DFT results

[rev-vdW-DF2] Re2MoTe6 in C2/m, at 6 GPa: volume = 22.3 Å³/atom
[optB86b-vdW] B1 lanthanum antimonide: volume = 34.3 Å³/atom [observed: volume = 34.17 Å³/atom (diffraction)]
[DFT-LDA] UCo4In in F-43m: volume = 13.0 Å³/atom
[r2SCAN meta-GGA] Ag2CdZn3Ga2S8 in P1, -3% uniaxial strain along [010]: volume = 21.0 Å³/atom
[DFT (PBEsol)] Al4BNP4 in R3m: volume = 16.4 Å³/atom
[SevenNet-0 (machine-learned potential)] Pb2ZnGe2O7 in P-421m, at 9 GPa: volume = 14.2 Å³/atom
[r2SCAN meta-GGA] Ir3Co4 in Imm2 (remark: not the ground state): volume = 12.5 Å³/atom
[HSE06 hybrid DFT] YFeIrSi2 in I-4m2: volume = 15.5 Å³/atom